Formula & Symmetry & Case & expt. & Method & Remark & Computed smallest direct gap [eV] \\
\hline
tetragonal Cd$_{5}$OS$_{4}$ & #119 & (100) slab, 8.1 Å film & - & HSE & doubtful: the cells may differ in a second way, such as a distortion that only some of them made, so their differences needn't come from the stated change & 2.148 \\
Ba4N2HBr & R-3m & (11-20) surface, 8.0 Å film & - & HISS & - & 1.686 \\
F$_{6}$GaNb & - & (001) film, about 13 Å thick (on the ordered crystal's own axes) & - & HSE & - & 3.802 \\
monoclinic NbO$_{4}$Y & #13 & (010) slab, 10.8 Å film & bulk NbO4Y (C2/c): optical gap = 4.4 eV (luminescence excitation spectrum) & HSE & - & 4.882 \\
rhombohedral As$_{4}$BGa$_{2}$In & #160 & (11$\bar{2}$0) slab, 3.9 Å film & - & HSE03 & - & 2.152 \\
orthorhombic O$_{3}$SiSr & #33 & (010) slab, 22.5 Å film & - & GGA-PBEsol & - & 4.012 \\
rhombohedral F$_{6}$NiSr & #166 & - & - & HISS & - & 4.945 \\
tetragonal Ge$_{2}$PtZr$_{2}$ & #127 & (100) slab, 6.5 Å film & - & HSE & - & 0.557 \\
tetragonal As$_{2}$GaIn$_{2}$Sb & #119 & (100) slab, 8.6 Å film & - & vdW-DF2 & - & 0.323 \\
AuGaS2 & Cc & (010) surface, 4.2 Å film & - & HISS & - & 3.020 \\
In2Al2AsSb3 & P3m1 & (11-20) surface, 11.0 Å film & - & HSE & - & 1.468 \\
SnGe5 & P21/m & (010) surface, 8.2 Å film, hydrogen-capped & - & LDA & - & 1.038 \\
tetragonal BrK$_{3}$O & #127 & (100) slab, 10.9 Å film & - & HSE & - & 1.563 \\
PtSnS & Pca21 & - & - & GGA-PBEsol & - & 0.705 \\
orthorhombic ordered Ga$_{0.5}$Al$_{0.5}$As$_{0.5}$Sb$_{0.5}$ & #25 & (100) slab, 14.6 Å film & - & HISS & - & 1.502 \\
monoclinic FePSe & #14 & - & - & HSE & - & 1.198 \\
CaPb2Te3 & Immm & (010) surface, 9.6 Å film & - & HSE12 & - & 2.064 \\
orthorhombic MgO$_{3}$Zn$_{2}$ & #20 & - & MgO3Zn2 (alloy, P63mc): band gap = 3.99 eV (film, optical transmission) & HSE & - & 3.245 \\
orthorhombic ordered Ga$_{0.5}$Al$_{0.5}$N & #29 & (100) slab, 13.6 Å film & - & HSE06@PBE & - & 3.580 \\
tetragonal Ga$_{2}$InTe$_{4}$ & #121 & (101) slab, 10.9 Å film & - & r²SCAN+SOC & - & 0.265 \\
cubic FNSr$_{2}$ & #227 & (001) slab, 13.2 Å film & - & HSE & - & 1.698 \\
orthorhombic CdHg$_{2}$SeTe$_{2}$ & #44 & (100) slab, 11.3 Å film & - & HSE & - & 1.166 \\
orthorhombic Ca$_{2}$O$_{4}$Zr & #55 & (010) slab, 14.7 Å film & - & HSE & - & 4.674 \\
PbAl2ZrO6 & P-3m1 & (11-20) surface, 3.4 Å film & - & r²SCAN+rVV10 & - & 3.002 \\
orthorhombic BiLi$_{9}$Sb$_{2}$ & #71 & - & - & HISS+SOC & - & 1.268 \\
BeZn3S2Se2 & R3m & (11-20) surface, 5.7 Å film & - & HSE & - & 3.342 \\
monoclinic Al$_{2}$AsGa$_{4}$Sb$_{5}$ & #5 & (100) slab, 12.8 Å film & - & HSE12s & - & 1.156 \\
InGa3Al2P6 & C2 & - & - & N12-SX & - & 2.537 \\
tetragonal GaKPo$_{2}$ & #140 & - & - & GGA-PBEsol & doubtful: the gap is so narrow that the bands may be crossed or inverted & 0.372 \\
tetragonal Al$_{4}$Cu$_{2}$Ir$_{2}$Ru & #119 & (100) slab, 4.0 Å film & - & HSE12s & doubtful & 0.230 \\
Hf3S2Se3Te & Cm & - & - & HSE06+D3 & - & 0.948 \\
monoclinic MgPb$_{4}$Se$_{5}$ & #12 & (110) slab, 12.0 Å film & - & rev-vdW-DF2 & - & 1.270 \\